monoclinic GaNbS₂Se₂ (space group Pm, No. 6), V_Ga⁰, relative to the pure elements, supercell of 24 atoms / r2SCAN+D3(BJ) / E_f 2.6 eV
rhombohedral Cl₃GeI₃Tl₂ (space group R3m, No. 160) / DFT-PBE / heat of formation -0.7 eV atom⁻¹
In3Al3As5Sb (space group Cm), neutral Al vacancy (site 2 of 3), 36-atom cell, from the pure elements / MACE-MPA-0 (machine-learned potential) / E_f 1.9 eV
zincblende aluminium arsenide (space group F4̄3m, No. 216) / DFT-PBEsol / mean atomic volume 23 Å3/atom; vs observed: volume 22.67 Å³/atom (diffraction)